* β-GaCo, -1.6% [111] uniaxial strain: DFT-PBE (remark: without LO-TO splitting) top zone-centre optical mode 251 1/cm
* trigonal Zr10AlSi6Sn (P-31m, no. 162): SevenNet-l3i5 (machine-learned potential) (remark: without LO-TO splitting) top zone-centre optical mode 320 1/cm
* orthorhombic AlInO3 (Imma, no. 74): MACE-MPA-0 (machine-learned potential) (remark: without LO-TO splitting) top zone-centre optical mode 677 1/cm
* monoclinic HgCdCl4 (C2/m, no. 12): DFT (LDA) (remark: without LO-TO splitting) top zone-centre optical mode 238 1/cm
* 2H-GaP: DFT-PBE (remark: without LO-TO splitting) top zone-centre optical mode 354 1/cm; vs experiment: GaP (F-43m): highest zone-centre phonon 366 cm⁻¹ (300 K, infrared reflectivity)
* tetragonal NbTaLi2O6 (P4/m, no. 83): DFT-PBE (remark: without LO-TO splitting) top zone-centre optical mode 857 1/cm
* hexagonal Pb3Si (P63mc, no. 186): PET-OMat-S (machine-learned potential) (remark: without LO-TO splitting) top zone-centre optical mode 264 1/cm
* ZnGaAlSe4 (I-4): DFT (LDA) (remark: without LO-TO splitting) top zone-centre optical mode 375 1/cm
* tetragonal HgPbS2 (P-4m2, no. 115): PET-OMat-S (machine-learned potential) (remark: without LO-TO splitting) top zone-centre optical mode 227 1/cm
* orthorhombic TiSi (Cmmm, no. 65), -0.8% [001] uniaxial strain: PET-MAD-S 1.6 (machine-learned potential) (remark: without LO-TO splitting) top zone-centre optical mode 371 1/cm
* rhombohedral Cd4CsP3 (R-3m, no. 166): DFT (r2SCAN) (remark: without LO-TO splitting) top zone-centre optical mode 274 1/cm
* CuZn3O4 (P3m1): MACE-MPA-0 (machine-learned potential) (remark: without LO-TO splitting) top zone-centre optical mode 491 1/cm